DFT results

Formula  Space group  Case  observed  Method  Remark  Result
NaCl-type lanthanum mononitride  -  -2.4% uniaxial strain along [001]  unstrained LaN (Fm-3m): volume 18.62 Å³/atom (diffraction)  LDA  -  volume 17.6 Å³/atom
CoLa2MnSi2  P-4m2  -  -  MACE-MPA-0 (machine-learned potential)  -  elastic constant C44 19.45 GPa; Poisson's ratio (Hill average) 0.229; longitudinal speed of sound in a polycrystal 3.595 km/s; transverse speed of sound in a polycrystal 2.131 km/s; elastic Debye temperature 256.6 K
B3 zinc monoxide  -  -  ZnO (P63mc): hole mass 0.59 m_e (overall value)  PBE  -  hole mass (harmonic mean over directions) 0.371 m_e
CrN2Nb  P4/mmm  +3% uniaxial strain along [100], other dimensions held  -  r2SCAN  -  density of states within about 0.2 eV of the Fermi level 0.460 states/eV per atom; mean Fermi velocity 5.721 10⁵ m/s; spin polarisation near the Fermi level 19.26 %; largest spin moment on one atom 2.977 μB
Al2N5Sc2Y  R3m  at 6 GPa  -  PBE  doubtful: the gap is so narrow that the bands may be inverted  mean electron effective mass 0.31 m_e
CSi3Sn4  P3m1  -  -  SevenNet-l3i5 (machine-learned potential)  -  bulk modulus 57 GPa
GdPt2  Fd-3m  -  formation enthalpy -299.9 kJ/mol (powder, direct synthesis calorimetry)  PBEsol  -  formation energy -1.11 eV/atom
Pt8GeSi7  Pm  on the lattice of Ni8GeSi7  -  r2SCAN  -  density of states within about 0.4 eV of the Fermi level 0.188 states/eV per atom
MoN2Zr  P4/mmm  -  -  PET-OMat-S (machine-learned potential)  without LO-TO splitting  highest zone-center phonon frequency 474 cm-1
cadmium metastannate  R3c  -  -  SevenNet-0 (machine-learned potential)  -  volume 13.0 Å³/atom
AgPb3  I4/mmm  +0.75% biaxial strain in the (100) plane  -  EAM (force field)  -  energy relative to the unstrained cell 0.170 meV/atom; mean in-plane stress, positive in tension 0.130 GPa
Fe3O8PbSe  Fdd2  -  -  r2SCAN  -  largest spin moment on one atom 3.970 μB
Ca2FeO6Sb  P21/m  +4.5% biaxial strain in the (100) plane  -  PBE  not the ground state  longest distance from Sb to its first shell of neighbours 2.107 Å; strain normal to the (100) plane -3.599 %
calcite-type strontium carbonate  R-3c  +3% uniaxial strain along [1-100]  -  HSE06@PBE  -  calculated smallest direct gap 6.679 eV
Hg2STe2Zn  P3m1  -  -  Stillinger-Weber (force field)  -  volume 28.1 Å³/atom
NbSSe3W  P3m1  +2% biaxial strain in the (0001) plane, other dimensions held  -  vdW-DF  -  density of states within about 0.2 eV of the Fermi level 0.527 states/eV per atom
STeW  P-3m1  -  -  SevenNet-0+D3(BJ) (machine-learned potential)  -  volume 20.3 Å³/atom
Hf3S4Se2  Cm  +1% biaxial strain in the (010) plane, other dimensions held  -  SevenNet-0+D3(BJ) (machine-learned potential)  -  energy relative to the unstrained cell 1.358 meV/atom; mean in-plane stress, positive in tension 0.938 GPa
L10 FeNi  P4/mmm  -  volume 11.49 Å³/atom (diffraction)  PBEsol  -  volume 10.8 Å³/atom
Cu2Mg5O7  C2/m  -  -  SevenNet-0 (machine-learned potential)  -  shear modulus (Hill average) 52.57 GPa; Young's modulus (Hill average) 142.5 GPa; Poisson's ratio (Hill average) 0.355; longitudinal speed of sound in a polycrystal 7.242 km/s; transverse speed of sound in a polycrystal 3.433 km/s; elastic Debye temperature 541.3 K
Lu2Sc2Si3  P-6m2  at 8 GPa  -  WC  -  calculated band gap 0.00 eV
CN3Ru3Ti  P3m1  -  -  LAK  -  density of states within about 0.2 eV of the Fermi level 0.513 states/eV per atom
CaCoO6Si2  C2/c  no spin  CaCoO6Si2 (C2/c): a = 9.806, b = 8.952, c = 5.245 Å (powder X-ray diffraction, on the paper's own axes)  r2SCAN  -  lattice constant a 9.731 Å; lattice constant b 8.871 Å; lattice constant c 5.217 Å; density 3.869 g/cm³; mean distance to the nearest neighbour 1.726 Å
AgBr4Sc  P2/m  -  -  PBE+D3(BJ)  doubtful  mean electron effective mass 1.49 m_e